crystal & symmetry & method & volume [Å³/atom] & lab value \\
\hline
Ag1 Ti1 & P$\bar{6}$m2 & AM05 & 16.5 & Ag1 Ti1 (P4/mmm): volume = 17.17 Å³/atom (diffraction) \\